{"formula": "H4MgZnO4", "sg": "C2/m", "case": "-0.75% uniaxial strain along [010]", "xc": "DFT (LDA)", "theoretical minimum direct energy gap [eV]": 3.734}
{"formula": "Mg3ZnO4", "sg": "P4/mmm", "case": "at 20 GPa", "xc": "WC", "theoretical minimum direct energy gap [eV]": 4.381}
{"formula": "GeSiO4", "sg": "Cmmm", "case": "+0.8% biaxial strain in the (001) plane", "xc": "HSE06@PBE", "theoretical minimum direct energy gap [eV]": 4.934}
{"formula": "PbSiC2", "sg": "P3m1", "xc": "HSE06@PBE", "theoretical minimum direct energy gap [eV]": 1.373}
{"formula": "HfTiO4", "sg": "I-4m2", "case": "+1% uniaxial strain along [001]", "xc": "hybrid DFT (HSE06)", "theoretical minimum direct energy gap [eV]": 4.015}
{"formula": "AlVO4", "sg": "P-42_1m", "case": "at 12 GPa", "xc": "DFT-PBEsol", "theoretical minimum direct energy gap [eV]": 1.057}
{"formula": "AlB7N8", "sg": "P-6m2", "case": "at 3 GPa", "xc": "HSE06@PBE", "theoretical minimum direct energy gap [eV]": 3.848}
{"formula": "In3P2As", "sg": "P3m1", "xc": "GW (G₀W₀@LDA)", "theoretical minimum direct energy gap [eV]": 0.694}
{"formula": "Ga2AlInAsP3", "sg": "Cm", "xc": "hybrid DFT (HSE06)", "theoretical minimum direct energy gap [eV]": 2.268}
{"formula": "rutile HfO2", "xc": "GW (G₀W₀@PBE)", "theoretical minimum direct energy gap [eV]": 5.481, "measured": "HfO2 (phase not stated): smallest direct gap = 5.9 eV"}
{"formula": "ScSb3Se3Te3", "sg": "Cm", "case": "at 3 GPa", "xc": "hybrid DFT (HSE06)", "theoretical minimum direct energy gap [eV]": 0.908}
{"formula": "GaP", "sg": "R-3m", "xc": "WC", "theoretical minimum direct energy gap [eV]": 1.130, "measured": "GaP (F-43m): smallest direct gap = 2.9 eV (0 K)"}
{"formula": "Cs2PtCl6", "sg": "Fm-3m", "xc": "GW (G₀W₀@PBE)", "theoretical minimum direct energy gap [eV]": 4.487, "measured": "optical gap = 2.16 eV (powder)"}
{"formula": "Sb2Se2Te", "case": "2D sheet", "xc": "HSEsol", "remark": "doubtful", "theoretical minimum direct energy gap [eV]": 1.413}
{"formula": "ScYN2", "sg": "R-3m", "xc": "LAK", "theoretical minimum direct energy gap [eV]": 1.276}
{"formula": "ScAsSe2Te", "sg": "R3m", "case": "on the lattice of ScSbSe2Te", "xc": "GW (G₀W₀@PBE)", "remark": "doubtful: the step to a band edge, which was taken from another method's bands, may not hold here", "theoretical minimum direct energy gap [eV]": 0.522}
{"formula": "pyrite-type SiO2", "sg": "Pa-3", "xc": "HSEsol", "theoretical minimum direct energy gap [eV]": 6.335, "measured": "SiO2 (P42/mnm): optical gap = 8.75 eV (single crystal, 290 K, optical absorption threshold)"}
{"formula": "MgZnSn2O6", "sg": "R3", "xc": "DFT-PBE", "theoretical minimum direct energy gap [eV]": 1.665}
{"formula": "Ga5Al3N8", "sg": "Cm", "xc": "PBE0@PBE", "theoretical minimum direct energy gap [eV]": 4.643}
{"formula": "MgCd2ZnS4", "sg": "Pm", "case": "+1.2% biaxial strain in the (001) plane", "xc": "DFT-PBEsol", "theoretical minimum direct energy gap [eV]": 1.556}
{"formula": "sanmartinite (ZnWO4)", "xc": "GW (G₀W₀@PBEsol)", "theoretical minimum direct energy gap [eV]": 4.346}
{"formula": "zincblende GaN", "case": "+1.5% uniaxial strain along [111]", "xc": "GW (G₀W₀@PBE)", "theoretical minimum direct energy gap [eV]": 2.452, "measured": "unstrained GaN (zincblende, F-43m): band gap = 3.23 eV (298 K)"}
{"formula": "CaO2", "sg": "I4/mmm", "xc": "TPSS", "theoretical minimum direct energy gap [eV]": 3.383}
{"formula": "MgAl2S2Se2", "sg": "R-3m", "case": "-1.6% biaxial strain in the (0001) plane", "xc": "hybrid DFT (HSE06)", "theoretical minimum direct energy gap [eV]": 3.584}
{"formula": "WTeO6", "sg": "P2_1", "xc": "hybrid DFT (HSE06)", "theoretical minimum direct energy gap [eV]": 2.715}
{"formula": "SnI4", "sg": "P-43m", "xc": "GW (G₀W₀@LDA)", "theoretical minimum direct energy gap [eV]": 2.244, "measured": "SnI4 (Pa-3): optical gap = 2.6 eV (film, UV-vis absorption)"}
{"formula": "WMo2Si6", "sg": "C222", "case": "-4.5% uniaxial strain along [010], other dimensions held", "xc": "hybrid DFT (HSE06)", "theoretical minimum direct energy gap [eV]": 1.058}
{"formula": "Ga3AlN4", "sg": "P3m1", "xc": "DFT-PBEsol", "theoretical minimum direct energy gap [eV]": 2.308, "measured": "Ga3AlN4 (alloy, P63mc): band gap = 3.95 eV (film, 106 nm, 300 K, spectroscopic ellipsometry)"}
{"formula": "AgCuO", "sg": "P4_322", "xc": "DFT (r2SCAN)", "theoretical minimum direct energy gap [eV]": 0.515}
{"formula": "GeSi5N8", "sg": "Pm", "case": "-0.75% biaxial strain in the (001) plane", "xc": "HSE06@PBE", "theoretical minimum direct energy gap [eV]": 5.654}
{"formula": "RbAgO", "sg": "P4/nmm", "case": "on the lattice of RbKO", "xc": "PBE0@PBE", "theoretical minimum direct energy gap [eV]": 2.688}
{"formula": "BeCl2", "sg": "P-3m1", "case": "+0.8% uniaxial strain along [1-100]", "xc": "r2SCAN+rVV10", "theoretical minimum direct energy gap [eV]": 6.906}